Calculated properties

* Ag2CrBr6 (R-3): r2SCAN+rVV10+SOC computed band gap 0.0 eV
* Ta2Mo intermetallic (P-3m1): HSE06 computed band gap 0.0 eV
* titanium nickel arsenide Ti2NiAs (P2_1/m), (010) facet, 5.4 Å thick film: r²SCAN computed band gap 0.0 eV
* Ir5Rh4 (I4/mmm), (001) surface, 7.6 Å film: HSE06 computed band gap 0.0 eV
* KLiMgO2 (C2/m), (100) surface, 9.3 Å film: HISS computed band gap 4.7 eV
* Sc3CoIn2 intermetallic (P4/mmm): HSE06 computed band gap 0.0 eV
* Zr2AlN (P63/mmc): HSE06 computed band gap 0.0 eV
* Zn2Cd3STe4 (Cm): r²SCAN computed band gap 1.1 eV
* zirconium antimonide ZrSb (Cmcm), (010) facet, 5.2 Å thick film: HISS computed band gap 0.0 eV
* Co2PtAl4 intermetallic (C2/m): PBEsol computed band gap 0.0 eV
* Zr4GeC2As (P-6m2), (11-20) facet, 6.7 Å thick film: HSE06 computed band gap 0.0 eV
* ScGaAl8N10 (C2/m): r²SCAN computed band gap 3.7 eV
* V3CoNi2 intermetallic (P4/mmm): r²SCAN computed band gap 0.0 eV
* GdAlO3 perovskite (Pnma), (100) surface, 8.0 Å film: r²SCAN computed band gap 3.8 eV; vs measured: bulk GdAlO3 (Pnma): optical gap 7.08 eV (host exciton energy)
* gadolinium nickel arsenide GdNi4As2 (P4_2/mnm): HSE06 computed band gap 0.0 eV
* Mg2SeTe (R3m), (11-20) surface, 19.7 Å film: TASK computed band gap 4.0 eV